crystal, symmetry, case, functional, volume per atom [Å³ per atom], experimental value
Ga1 In5 S8, I-4, at 4 GPa, PET-OMAD-S (machine-learned potential), 21.3, -
Ga2 Hf1 Mg1 O6, R3, -, BLYP, 11.2, -
Br1 Cl3 Cs1 O1 V1, P1, -, r2SCAN, 29.1, -
Cd1 Mg3 Te4, P-43m, at 4 GPa, r2SCAN, 31.3, -
Mg3Hg2Se3Te2, Cm, -, r2SCAN, 30.0, -
As2 B4 In1 P3, Imm2, -, GFN1-xTB (tight binding), 14.6, -
N5 Sc4 Y1, I4/m, -, PET-OMAD-S (machine-learned potential), 11.8, -
Al5 As6 In1, P-31m, -3% uniaxial strain along [1-100], HSE06, 18.7, -
C1 Si2 Sn1, Fmm2, +3% biaxial strain in the (010) plane, WC, 19.3, -
ZnPdAu6, I4/mmm, -, PET-MAD-S 1.6 (machine-learned potential), 16.9, -
Mo1 O6 Y3, R-3, -, HISS, 14.0, -
F1 Na3 Te1, Pm-3m, -0.8% biaxial strain in the (001) plane, HSE12+SOC, 20.3, -
Mo1 N1 W1, P4/nmm, -, r²SCAN+SOC, 11.9, -
Ba2LaTaO6, C2/m, -, HSE06, 16.1, -
hawleyite (cadmium sulphide), -, -, rVV10, 26.2, volume 24.81 Å³/atom (diffraction)
VAl, Pmma, -, PBEsol, 13.9, -
Cd1 Mg2 O3, Immm, -, HSE06, 10.7, -
hafnium germanate (HfGeO4), I41/amd, -, PET-OMat-S (machine-learned potential), 11.8, HfGeO4 (I41/a): volume 10.34 Å³/atom (diffraction)
Al4P2AsSb, P-4m2, -, LDA, 22.5, -
Al3 Hf2 Ta2, P6/mmm, -, LDA, 16.8, -
Hg1 In1 Sb1 Se1, R3m, -, r2SCAN, 32.7, -
stannite-type CZTSe, -, -, LDA, 21.9, volume 22.93 Å³/atom (diffraction)
Ga1 Hf1 Ir2, I4/mmm, -, r2SCAN, 15.6, -
As6 B1 Ga1 In4, Cm, -, PET-OMat-S+D3(BJ) (machine-learned potential), 24.8, -
tin(IV) sulfide (SnS2), Fd-3m, -, optPBE-vdW, 24.4, -
Hf2NbAl, P4/mmm, -, PBEsol, 18.8, -
Fe1 Ni1 P2 Pd2, P-4m2, -, PBEsol, 12.3, -
Ag2 Al3 Cu1, P3m1, -, PBEsol, 15.3, -
AuInSTe, I212121, -, PBEsol, 27.8, -
Be3 Cd1 S1 Te3, R3m, -, PBEsol+U+SOC, 22.6, -
nickel(II) telluride (NiTe), R-3m, -2% uniaxial strain along [1-100], HSE06+D3(BJ), 19.0, unstrained NiTe (P63/mmc): volume 18.15 Å³/atom (diffraction)
BaSrCdAs2, Cmc21, -, PET-OMAD-S+D3(BJ) (machine-learned potential), 28.0, -